Computed values

1. orthorhombic PbCa₂ (Pnma): HSE06 calculated band gap 0.0 eV; vs expt.: band gap 0.46 eV (temperature dependence of resistivity)
2. rhombohedral ordered Ir₃Te₁.₅S₀.₅ (R3): PBEsol (remark: doubtful: the cell and its end members may not have kept one structure) energy of mixing from Ir3Te2 and Ir3S2 in the R32 structure 28.33 meV/atom
3. Y6In2N (Fm-3m): r²SCAN+D3(BJ)-ATM energy of formation -0.8 eV/atom
4. tetragonal ZnNb₄Ti₄ (I4/mmm), (1 0 0) surface plane, 4.7 Å film: r2SCAN work function 3.6 eV
5. monoclinic Ag₃I₂ClBr₆ (C2/m): r2SCAN energy of formation -0.4 eV/atom
6. LaAuGaAl2 (Imm2), (100) surface, 8.6 Å film: HSE06 (remark: doubtful: it includes the strain energy of another functional's geometry) surface energy 1.2 J/m2
7. orthorhombic WTa₂HfSi₂ (Fmm2), neutral hafnium-on-tungsten antisite (Hf_W), 36-atom cell, from the pure elements: PET-OMAD-S (machine-learned potential) defect formation energy -0.9 eV
8. triclinic U₃H₂O₁₀ (P1̄), phosphorus atom occupying an oxygen lattice site (P_O) (site 5 of 5), 1 in 20: HSE06 calculated gap between filled and empty levels 1.530 eV, net spin moment of the cell 1 μB, largest spin moment on one atom 0.386 μB
9. rhombohedral Al₅Mo (R3̄c), gold atom occupying a molybdenum lattice site (Au_Mo), 1 in 8: rev-vdW-DF2 density of states within about 0.4 eV of the Fermi level 0.319 states/eV per atom
10. trigonal Zn₈IrMg₃ (P3m1), neutral zinc-on-magnesium antisite (Zn_Mg) (next to 1 Ir, 3 Mg and 12 Zn), 36-atom cell: r2SCAN density of states within about 0.4 eV of the Fermi level 0.259 states/eV per atom
11. Sr2UCu2S5 (C2/m): HSEsol largest spin moment on one atom 1.866 μB
12. tetragonal GaRh₂BaAs (I4mm), (1 0 0) surface plane, 4.2 Å film: MVS work function 4.5 eV
13. rhombohedral SnScO₂ (R3̄m), (112̄0) surface plane, 8.0 Å film: MS1 (remark: doubtful: it includes the strain energy of another functional's geometry) surface energy 1.1 J/m2
14. cubic YbCsBr₃: SOGGA11 (remark: 4f levels left out) calculated widest gap near the Fermi level 5.100 eV, calculated gap between filled and empty levels 5.100 eV
15. rhombohedral PbCsAs (R3m): PBEsol (remark: doubtful: it relaxed to a cell whose proportions differ from the given one's by over 8%) elastic Debye temperature 140.4 K
16. tetragonal Ag₂HfCaSb₄ (P4mm), neutral interstitial calcium (Caᵢ), 32-atom cell: PBEsol largest shift of a host atom 2.090 Å
17. Ba2Ca7Se3Te6 (Cm): GW (G0W0@r²SCAN) calculated band gap 3.0 eV
18. PtSnHfS₆, bismuth atom occupying a platinum lattice site (Bi_Pt) in a sheet, 1 in 4: WC (remark: doubtful) net spin moment of the cell 0.500 μB, largest spin moment on one atom 0.048 μB
19. rhombohedral Ge₃Te₄ (R3̄m), lead atom occupying a germanium lattice site (Pb_Ge) (site 1 of 2), 1 in 12: PET-OMat-S (machine-learned potential) (remark: doubtful: it includes the strain energy of another functional's geometry) substitution energy -0.1 eV
20. monoclinic Pd₂Ca₃As₄ (C2/m), neutral arsenic vacancy (V_As) (next to 2 As and 1 Pd), 36-atom cell, from the pure elements: r2SCAN defect formation energy 1.0 eV
21. HfTi2N2 (Immm), (010) surface, 6.1 Å film: r2SCAN surface energy 1.9 J/m2
22. hexagonal ZrHf₃Mg₃ (P6₃/m), (0001) surface plane, 9.9 Å film: N12 work function 3.8 eV
23. monoclinic HfCu₂S₂Se (C2/m), (1 0 0) surface plane, 9.2 Å film: HSE06 electron affinity 3.4 eV
24. Ti₂CF₂, neutral titanium vacancy (V_Ti) in a sheet, 45-atom cell, from the pure elements: PBEsol (remark: doubtful) defect formation energy 3.6 eV